Q: What does SevenNet-l3i5 (machine-learned potential) give for Pd6ZnBBi [P-6] (remark: without LO-TO splitting)?
A: The highest phonon wavenumber at q = 0 (without LO–TO splitting) is 425 cm^-1.

Task: estimate the PET-OMat-S (machine-learned potential) result for zinc metasilicate [Ibam].
Answer: mean atomic volume 14.4 Å^3/atom
In experiments on ZnSiO3 (C2/c), the volume is 11.05 Å³/atom (diffraction).

Q: What does RPBE give for simple cubic tin (pressurized to 0.5 GPa) (remark: doubtful)?
A: The average Fermi velocity is 13.00 10⁵ m/s.

Q: What does r2SCAN give for 4H-Ge [P63/mmc] (-1% biaxial strain in the (0001) plane)?
A: The calculated energy gap is 0.41 eV.

Q: What does MACE-MPA-0 (machine-learned potential) give for C4 Ga3 Ru1 [Immm]?
A: The compression modulus is 110 GPa.

Task: estimate the PBE result for iron digermanide [Fmmm] (under biaxial strain of +2% in the (110) plane) (remark: doubtful: the run may have ended in a false, metastable or unconverged electronic or spin state).
Answer: density of states within about 0.4 eV of the Fermi energy 0.491 states/eV per atom and maximum site-projected spin moment 1.358 μB
Experimentally, unstrained FeGe2 (I4/mcm) has an ordered moment of 1 μB (for Fe, 4.2 K, approximate).

Q: What does PBE give for quartz (silicon dioxide) [P3_221] (under biaxial strain of -0.5% in the (0001) plane)?
A: The a is 5.004 Å, the unit-cell edge length c is 5.523 Å, the crystal density is 2.499 g/cc, the average nearest-neighbor distance is 1.625 Å, the minimum first-shell distance around O is 1.625 Å and the maximum distance from O to its first-shell neighbors is 1.628 Å.
Experimentally, unstrained SiO2 (P3221) has a = 4.914, c = 5.406 Å (diffraction). Experimentally, unstrained SiO2 (β-quartz (low-temperature form, trigonal), P3121) has a density of 2.65 g/cm³ (293 K).

Task: estimate the PBEsol result for iron [Fm-3m].
Answer: density of states within about 0.2 eV of the Fermi energy 1.617 states/eV per atom, average Fermi velocity 3.797 10⁵ m/s, spin polarisation of the electronic states near the Fermi level -7.41 %, isotropic shear modulus μ (Hill approximation) 193.8 GPa, Hill-averaged Young's modulus 482.1 GPa and single-crystal elastic constant C11 471.8 GPa
In the lab, Fe (α bcc, Im-3m) shows a shear modulus of 82 GPa. In the lab, Fe (α, Im-3m) shows a Young's modulus of 210 GPa (293 K).

Q: What does rigid-ion Morse (force field) give for Li2 Mg2 O5 Sr2 [P-3m1]?
A: The compression modulus is 111 GPa.

Task: estimate the MACE-MPA-0 (machine-learned potential) result for K1 O6 Sc1 Sn2 [Amm2].
Answer: compression modulus 118 GPa

Q: What does PBE+U give for Ag5 Bi1 Mn1 O6 [P-31c]?
A: The maximum site-projected spin moment is 3.450 μB.

Task: estimate the PBE result for Ag3 Ni3 Sn2 [Pmm2] (under uniaxial strain of +0.8% in the [001] direction).
Answer: density of states within about 0.2 eV of the Fermi energy 0.608 states/eV per atom, strain-induced change in total energy 0.052 meV/atom and longitudinal stress in uniaxial tension (+) or compression (−) 0.317 GPa

Q: What does PBEsol give for MnCoS [F-43m] (at 6 GPa)?
A: The mean atomic volume is 12.3 Å^3/atom.

Q: What does r2SCAN give for CdHgZn2S4 [P3m1]?
A: The single-crystal elastic constant C13 is 46.13 GPa, the single-crystal elastic constant C33 is 128.0 GPa, the single-crystal elastic constant C44 is 19.08 GPa, the Poisson's ratio (Voigt–Reuss–Hill average) is 0.346, the vL (polycrystal) is 4.272 km s⁻¹ and the S-wave velocity of the polycrystalline material is 2.072 km s⁻¹.

Task: estimate the PBE result for Ge1 N8 Si4 Sn1 [Pm] ((001)-plane biaxial strain: +1%, cell clamped out of plane).
Answer: average nearest-neighbor distance 1.777 Å, minimum first-shell distance around Ge 1.882 Å and maximum distance from Ge to its first-shell neighbors 1.915 Å

Q: What does PBE0@PBE give for ordered GaSe0.5S0.5 [R3m] (strained +3.38% in shear between [1-100] and [0001])?
A: The calculated energy gap is 2.50 eV.

Task: estimate the PBE+D3(BJ) result for Ga1 Se1 Te1 Tl1 [P3m1] (under biaxial strain of -3.6% in the (0001) plane).
Answer: strain-induced change in total energy 15.33 meV/atom and direction-averaged in-plane stress σip (positive for tension) -2.541 GPa

Task: estimate the PBEsol result for Hf4NbN5 [I4/mmm].
Answer: density of states within about 0.2 eV of the Fermi energy 0.287 states/eV per atom

Task: estimate the HSE06@PBE result for GaAlN2 [P3m1] (+1% biaxial strain in the (0001) plane).
Answer: calculated direct band gap 3.888 eV

Q: What does PBEsol give for CdSc2O4 [Fd-3m] (on the lattice of CdIn2O4)?
A: The average nearest-neighbor distance is 2.174 Å and the mean bond length between the Sc site and its 6 nearest neighbours is 2.159 Å.

Q: What does PBEsol give for Ag1 Al2 Cu1 [P-6m2]?
A: The density of states within about 0.2 eV of the Fermi energy is 0.311 states/eV per atom, the average Fermi velocity is 8.298 10⁵ m/s, the isotropic shear modulus μ (Hill approximation) is 35.20 GPa, the Hill-averaged Young's modulus is 95.50 GPa, the single-crystal elastic constant C11 is 145.3 GPa and the single-crystal elastic constant C12 is 99.82 GPa.

Task: estimate the PBEsol result for Hf1 Ta1 [C2/m].
Answer: calculated energy gap 0.00 eV

Q: What does MACE-MPA-0 (machine-learned potential) give for rutile TiO2 [P42/mnm] (on the lattice of MoO2)?
A: The single-crystal elastic constant C44 is 67.09 GPa, the Poisson's ratio (Voigt–Reuss–Hill average) is 0.259, the vL (polycrystal) is 7.587 km s⁻¹, the S-wave velocity of the polycrystalline material is 4.330 km s⁻¹ and the Debye temperature ΘD from the average sound velocity is 622.3 K.
Experimentally, unstrained TiO2 (P42/mnm) has a Poisson's ratio of 0.28 (296 K, purity 99.6%, sample density 4.01 g/cm3). Experimentally, unstrained TiO2 (rutile, P42/mnm) has a C44 of 123.9 GPa (single crystal), a longitudinal speed of sound of 9.26 km/s (polycrystal, Hill average from single-crystal data), a transverse speed of sound of 5400 m/s (average value) and a Debye temperature of 726 K (derived from elastic constants).

Task: estimate the LAK result for Ga4Al3P7 [R3m] (R3m order with 43% unlike pairs) (remark: doubtful: it includes the strain energy of another functional's geometry).
Answer: formation energy from the elements -0.66 eV per atom